Zn3HgBe2Te6 (P3m1) / MS0 / effective mass of electrons 0.11 m_0
In3AlAs2Sb2 (Cmm2), -1% uniaxial strain along [010] / BEEF-vdW / lowest ω_opt(Γ) (< 0 if imaginary) 41.78 cm^-1
wurtzite GaAs (P63mc), -3% biaxial strain in the (11-20) plane / r²SCAN / calculated smallest valence-to-conduction band gap at the same k-point 0.773 eV; vs measured: unstrained GaAs (sphalerite, F-43m): band gap 1.42 eV (298 K)
MgCsSbBr6 (P312) / r²SCAN (remark: without LO-TO splitting) / top zone-centre optical mode 245 cm^-1
Ba2As (I4/mmm), (100) plane strained biaxially by -1.5% / HSE03 / lowest ω_opt(Γ) (< 0 if imaginary) -32.07 cm^-1
Sn2Cd2P3Sb (C2), (010) plane strained biaxially by +3% / HISS / volume 27.8 A^3/atom
NiSr2BaO4 (C2/c), pressure: 7.5 GPa / rev-vdW-DF2 / total magnetic moment per atom 0.25 μ_B/atom
GaInScN3 (P3m1) / SCAN (remark: doubtful: it includes the strain energy of another functional's geometry) / formation energy from the elements -0.71 eV atom⁻¹
InSb3STe2Se3 (Cm) / r²SCAN-L (remark: doubtful: it includes the strain energy of another functional's geometry) / energy of mixing ΔE_mix (reference states: InSb3STe5 and InSb3SSe5, both in space group Cm) -1.207 meV/atom
Sc4PdNi2Cu (R-3m), +3% shear strain between [0001] and [1-100] / GGA-PBEsol (remark: without LO-TO splitting) / top zone-centre optical mode 267 cm^-1
PtRh2LaB (P4/mmm) / PET-OMat-S (machine-learned potential) / bulk modulus K 165 GPa
L12 Pt3Zr (Pm-3m), (001) plane strained biaxially by +0.75% / MACE-MPA-0 (machine-learned potential) / volume 16.7 A^3/atom; vs measured: unstrained Pt3Zr (Pm-3m): volume 15.88 Å³/atom (diffraction)
Ag3Cd (Pm-3m) / WC / lowest ω_opt(Γ) (< 0 if imaginary) 108.4 cm^-1
ZnO (zinc monoxide) (I4cm), (110) plane strained biaxially by -1.5% / r²SCAN / unit cell dimension a 6.395 Å / c 5.125 Å / calculated density 5.160 g/cm³ / mean nearest-neighbour (NN) spacing 1.898 Å / shortest center-to-vertex distance in the O coordination polyhedron 1.889 Å / longest O–X distance (X = first-shell neighbor) 2.015 Å; vs measured: unstrained ZnO (zincite, P63mc): density 5.6 g/cm³ (synthetic)
SnHfGe2O8 (Pmmm) / HSE / calculated band gap 3.21 eV
WC-type zirconium monotelluride / r²SCAN / formation energy from the elements -1.05 eV atom⁻¹